Computed values

With PET-MAD-S 1.6 (machine-learned potential), we obtain for AlGaNP (space group #160) an elastic stiffness c44 of 46.08 GPa.

With DFT-LDA, we obtain for As$_{5}$Ga$_{3}$In$_{3}$N (space group #6) (-1.6% uniaxial strain along [001]) an atomic volume of 22.3 Å3/atom.

Calculations on Cs2NaInCl6 (space group Fm-3m) (+1.6% biaxial strain in the (001) plane) with HSE06@PBE yield a calculated minimum direct energy gap of 4.505 eV. In experiments on unstrained Cs2NaInCl6 (Fm-3m), the optical gap is 4.9 eV (powder, UV-vis absorption).

Calculations on In5P4As (space group Imm2) (-1.5% uniaxial strain along [010]) with GFN1-xTB (tight binding) yield an atomic volume of 26.7 Å3/atom.

Calculations on MgW (space group #65) (+1.5% biaxial strain in the (001) plane, other dimensions held) with PET-OMAD-S (machine-learned potential) (remark: without LO-TO splitting) yield a highest Γ-point phonon frequency of 277 cm-1.

Calculations on NbW (space group #65) (at 3 GPa) with SCAN yield a density of states N(E) averaged over approximately E$_{F}$ ± 0.2 eV of 0.590 states/eV per atom.

With DFT (PBEsol), we obtain for Y2Sc5N7 (space group Immm) (+4.5% shear strain between [010] and [001]) a density of states N(E) averaged over approximately E$_{F}$ ± 0.4 eV of 0.044 states/eV per atom, an E(ε) − E(0) of 11.19 meV atom⁻¹ and a stress in shear of 6.570 GPa.

With SevenNet-l3i5 (machine-learned potential), we obtain for Al$_{2}$O$_{6}$SrTi (space group #123) a formation energy from the elements of -2.60 eV per atom.

Calculations on CdCr$_{6}$Ge (space group #200) (-1.6% biaxial strain in the (001) plane) with DFT (PBEsol) yield a calculated energy band gap of 0.00 eV.

With DFT (PBE), we obtain for Ba$_{4}$HfO$_{12}$Ti$_{2}$Zr (space group #38) (+2% biaxial strain in the (100) plane, other dimensions held) (remark: doubtful) a reciprocal of the direction-averaged inverse hole effective mass of 1.421 m0 and an E(ε) − E(0) of 10.12 meV atom⁻¹.

Calculations on AsIn$_{3}$P$_{2}$ (space group #156) with DFT (PBE) yield an elastic stiffness c44 of 25.05 GPa, a Poisson's ratio from the Hill-averaged bulk and shear moduli of 0.279, a Vickers hardness predicted by an empirical model of 4.252 GPa, an aggregate compressional wave velocity V$_{P}$ of 4.351 km/s, a polycrystalline shear wave velocity of 2.410 km/s and a Debye temperature derived from elastic moduli of 264.9 K.

With MACE-MPA-0 (machine-learned potential), we obtain for BInP$_{2}$ (space group #156) a B$_{0}$ of 70 GPa.

Calculations on B4Al4N5P3 (space group Pm) with PET-OMat-S (machine-learned potential) yield an atomic volume of 10.1 Å3/atom.

Calculations on Pb$_{5}$S$_{2}$Se$_{2}$Te (space group #38) with PBE0 (remark: doubtful: it includes the strain energy of another functional's geometry) yield a total energy with respect to the I4mm configuration with 60% unlike-atom pairs of 3.962 meV atom⁻¹.

Calculations on Ge$_{4}$SSe$_{3}$ (space group #6) with rev-vdW-DF2 (remark: doubtful: the k-points may have missed a band edge, or a crossing of bands) yield a conduction-band effective mass of 0.23 m0.

Calculations on sodium monosulfide (space group #194) with DFT (PBE) yield a total energy with respect to the Fm$\bar{3}$m structure of 104.5 meV atom⁻¹.